DFT results

crystal & symmetry & case & method & remark & result & expt. \\
\hline
tetragonal ZrAl$_{2}$BaO$_{6}$ & P4/mmm, #123 & - & HSE06@PBE & - & theoretical smallest direct gap 4.061 eV & - \\
alpha-cristobalite SiO2 & P41212 & - & PBE+D3(BJ) & - & volume 13.8 Å³/atom & volume 14.11 Å³/atom (10 K, diffraction) \\
monoclinic Mo$_{2}$Nb$_{3}$N$_{5}$ & C2/m, #12 & - & DFT-PBE & - & volume 10.6 Å³/atom & - \\
trigonal AlIn$_{2}$P$_{3}$ & P3m1, #156 & - & DFT-PBE & - & volume 24.5 Å³/atom & - \\
γ''-iron mononitride & - & uniaxial strain ∥ [110]: +0.8% & DFT (r2SCAN) & - & density of states within about 0.2 eV of the Fermi level 0.540 states/eV per atom; mean Fermi velocity 4.132 10⁵ m/s & - \\
Pt3NiCu8 & Pmmm & +0.75% uniaxial strain along [100] & DFT-PBEsol & - & lattice constant a 3.692 Å; lattice constant b 3.668 Å; lattice constant c 10.95 Å; density 12.91 g/cm³; mean distance to the nearest neighbour 2.582 Å; shortest distance from Cu to its first shell of neighbours 2.568 Å & - \\
rhombohedral cesium oxide & R-3m, #166 & strained +4.5% in shear between [0001] and [1-100] & revPBE+D3(BJ) & - & electron effective mass 0.37 m_e & - \\
2H-CuGaO2 & P63/mmc & - & WC & - & theoretical band gap 0.90 eV & CuGaO2 (phase not stated): optical gap 3.6 eV (direct absorption edge, at F and L points) \\
PtIn2 & Fm-3m & -2% biaxial strain in the (001) plane & DFT (r2SCAN) & - & volume 21.6 Å³/atom & unstrained PtIn2 (Fm-3m): volume 21.48 Å³/atom (diffraction) \\
orthorhombic SiGe$_{9}$ & Imm2, #44 & - & GFN1-xTB (tight binding) & doubtful: the gap is so narrow that the bands may be crossed or inverted & theoretical band gap 0.08 eV & - \\
rhombohedral ScBiSe$_{2}$Te & R3m, #160 & - & PET-MAD-S 1.6+D3(BJ) (machine-learned potential) & - & shear modulus (Hill average) 26.00 GPa; Young's modulus (Hill average) 63.63 GPa; elastic constant C11 84.77 GPa; elastic constant C12 20.51 GPa; elastic constant C13 20.22 GPa; elastic constant C33 59.03 GPa & - \\
orthorhombic PdIrSi$_{2}$ & Pmn2$_{1}$, #31 & - & DFT-PBE & - & density 9.991 g/cm³; mean distance to the nearest neighbour 2.412 Å; lattice constant a 3.529 Å; lattice constant b 5.480 Å; lattice constant c 6.099 Å; mean distance from the Ir site to its 10 nearest neighbours 2.657 Å & - \\
rhombohedral RuLaBa$_{2}$O$_{6}$ & R-3, #148 & - & HSE06@PBE & - & largest spin moment on one atom 1.997 μB & RuLaBa2O6 (P-1): ordered moment 1.96 μB (powder, for Ru, neutron diffraction) \\
cubic NbCrPbSrO$_{6}$ & F-43m, #216 & -2.25% biaxial strain in (001), no Poisson relaxation & DFT-PBE & - & magnetic moment 0.30 μB/atom & - \\
ZrVN2 & R-3m & at 6 GPa & DFT-PBEsol & - & volume 9.9 Å³/atom & - \\
rhombohedral MoTeSe & R3m, #160 & - & r2SCAN+rVV10 & - & volume 23.1 Å³/atom & - \\
hexagonal AlBNP & P-6m2, #187 & - & HSE06@PBE & - & theoretical smallest direct gap 1.589 eV & - \\
trigonal GaAl$_{5}$P$_{6}$ & P31m, #157 & (0001) plane strained biaxially by -0.8% & r2SCAN+D3(BJ)-ATM & without LO-TO splitting & highest zone-center phonon 456 cm-1 & - \\
cubic vanadium monoxide & - & - & DFT-PBE & - & density of states within about 0.2 eV of the Fermi level 1.252 states/eV per atom; mean Fermi velocity 4.116 10⁵ m/s & - \\
Na2Tl2Fe2O7 & P-3m1 & - & DFT (r2SCAN) & - & largest spin moment on one atom 2.520 μB & - \\
trigonal Al$_{2}$Cr$_{3}$Ta$_{5}$C$_{6}$ & P3m1, #156 & +3% biaxial strain in (0001), no Poisson relaxation & DFT-PBE & - & mean in-plane stress, positive in tension 12.88 GPa & - \\
orthorhombic HfNa$_{3}$F$_{8}$ & Cmcm, #63 & (010) plane strained biaxially by -1.5% & PET-OMAD-S (machine-learned potential) & - & volume 15.2 Å³/atom & - \\
SrPbTi2O6 & I-42m & at 12 GPa & DFT-PBEsol & - & lattice constant a 5.406 Å; lattice constant c 7.725 Å; density 7.157 g/cm³; mean distance to the nearest neighbour 2.054 Å; shortest distance from O to its first shell of neighbours 1.924 Å; longest distance from O to its first shell of neighbours 1.931 Å & - \\
Al5P4Sb & I-4 & - & MACE-MPA-0 (machine-learned potential) & - & lowest optical phonon at the zone centre (negative if imaginary) 115.3 cm⁻¹ & - \\